First-principles data

At the HSE06@PBE level, ordered Mg0.5Zn0.5O [P-6m2, hexagonal] shows a calculated energy gap of 2.89 eV. Experiment gives Mg0.5Zn0.5O (alloy) a band gap of 4.5 eV (film, metastable solid solution).
At the rSCAN level, Ga2AsN [P-4m2, tetragonal] shows a calculated energy gap of 0.00 eV.
At the PBE+D3(BJ) level, ordered Sn0.5Ge0.5S0.5Se1.5 [Cm, monoclinic] shows a calculated energy gap of 0.15 eV.
At the DFT (LDA) level, ordered PdGe0.5Si0.5 [Cm, monoclinic] shows a calculated energy gap of 0.00 eV.
According to DFT-PBEsol, a polar orthorhombic hafnium oxide(010) slab [Pca21, orthorhombic] (10.0 Å thin film) has a calculated energy gap of 3.64 eV. As measured, bulk HfO2 (phase not stated) has a band gap of 5.68 eV.
At the DFT-HSE06 level, a rock-salt cesium chloride(001) slab (10.3 Å thin film) shows a calculated energy gap of 5.82 eV. In the lab, bulk CsCl (Pm-3m) shows a band gap of 8.3 eV.
According to DFT-PBEsol, the (11-20) surface of Pb4SnTe5 [R-3m] (9.1 Å film) has a calculated energy gap of 0.70 eV. In experiments on Pb0.8Sn0.2Te (alloy, Fm-3m), the band gap is 0.21 eV (300 K, p-type, electrolyte contact, near-surface region, capacitance-voltage extrapolation).
According to DFT-r2SCAN, a monoclinic GaInO3(001) slab (17.9 Å thin film) has a calculated energy gap of 0.91 eV. In experiments on bulk GaInO3 (β-Ga2O3 type, C2/m), the band gap is 3.3 eV (approximate).
At the HSE06@PBE level, Mg2Pt3O8 [R-3m] shows a calculated energy gap of 3.43 eV.
According to vdW-DF-cx, a (0001) film of Ti (about 12 Å thick) has a calculated energy gap of 0.00 eV.
According to rSCAN, the (001) surface of Au [Fm-3m] (4.1 Å film) has a calculated energy gap of 0.00 eV. When bulk Au (Fm-3m) is measured, the band gap is 0 eV (a metal, no gap).
At the HSE06@PBE level, the (001) surface of α-cristobalite SiO2 [P41212] (6.9 Å film) shows a calculated energy gap of 5.51 eV. Experiment gives bulk SiO2 (amorphous, fused silica) a band gap of 8.9 eV.
According to DFT-r2SCAN, a SnTiSr2O6(100) slab [P4/mbm, tetragonal] (5.7 Å thin film) has a calculated energy gap of 3.23 eV.
According to DFT-PBEsol, the (100) surface of CsRbO2 [Imm2] (10.5 Å film) has a calculated energy gap of 0.96 eV.
According to HSE03, ordered Cd0.75Hg0.25Se0.125S0.125Te0.75 [R3m, rhombohedral] has a calculated energy gap of 0.93 eV.
At the r2SCAN+rVV10 level, an ordered Co2Hf0.5Zr0.5Si2(010) slab [C2/m, monoclinic] (3.7 Å thin film) shows a calculated energy gap of 0.00 eV.
According to rev-vdW-DF2, a two-dimensional crystal of BP (boron phosphide) [P63/mmc, hexagonal] (number of layers: 2) has a calculated energy gap of 0.45 eV. Measurements on bulk BP (adamantine, F-43m) find a band gap of 2.0 eV (300 K).
According to PBE0, TiTlAsSe5 [P-1, triclinic] has a calculated energy gap of 2.29 eV.
At the DFT-PBEsol level, an α-tungsten trioxide(100) slab [P4/ncc, tetragonal] (5.3 Å thin film) shows a calculated energy gap of 2.54 eV. As measured, bulk WO3 (phase not stated) has a band gap of 2.8 eV (orthorhombic).
According to HSE06@PBE, MgNaAs [P4/nmm, tetragonal] has a calculated energy gap of 1.74 eV.
According to DFT-PBE, a L12 Ru3Nb(111) slab [Pm-3m, cubic] (11.2 Å thin film) has a calculated energy gap of 0.00 eV. Experiment gives bulk Ru3Nb (phase not stated) a band gap of 0 eV (a metal, no gap).
According to PBE0@PBE, ordered LiTa0.5Nb0.5N2 [C2/m, monoclinic] has a calculated energy gap of 2.68 eV.
According to PBE+D3, a BaSeS(010) slab [Cc, monoclinic] (9.9 Å thin film) has a calculated energy gap of 1.24 eV.
At the DFT-PBEsol level, a SrKCO3F(11-20) slab [P-6m2, hexagonal] (5.2 Å thin film) shows a calculated energy gap of 3.66 eV. As measured, bulk SrKCO3F (P-6m2) has an optical gap of 6.36 eV (single crystal, UV transmission cut-off wavelength).
At the PBE0@PBE level, an ordered Ga0.5Al1.5O3(11-20) slab [R-3, rhombohedral] (4.8 Å thin film) shows a calculated energy gap of 5.42 eV. In experiments on Ga0.5Al1.5O3 (alloy, R-3c), the band gap is 7.88 eV (film, XPS energy-loss onset).
According to DFT-r2SCAN, the (11-20) surface of Mg2PCl [P-6m2] (13.4 Å film) has a calculated energy gap of 1.97 eV.
According to HSE06@PBE, AlNaCs2H6 [Fm-3m, cubic] has a calculated energy gap of 3.26 eV.
At the PBE+D3(BJ) level, a sheet of Hf2TiSe6 [R-3] (1 layer) (remark: doubtful: the gap is so narrow that the bands may be crossed or inverted) shows a calculated energy gap of 0.06 eV.
According to DFT-PBEsol, In2PAs [I-42d] (remark: doubtful: the gap is so narrow that the bands may be crossed or inverted) has a calculated energy gap of 0.11 eV.
According to revPBE+D3(BJ), a sheet of vulcanite (CuTe) [Pmmn] (2 layers) has a calculated energy gap of 0.00 eV.
At the rev-vdW-DF2 level, a two-dimensional crystal of ordered Ta0.5Nb0.5SSe [Cm, monoclinic] (number of layers: 2) shows a calculated energy gap of 0.00 eV.
According to DFT-r2SCAN, ordered InAl0.75Ga0.25O3 [R3, rhombohedral] has a calculated energy gap of 2.77 eV.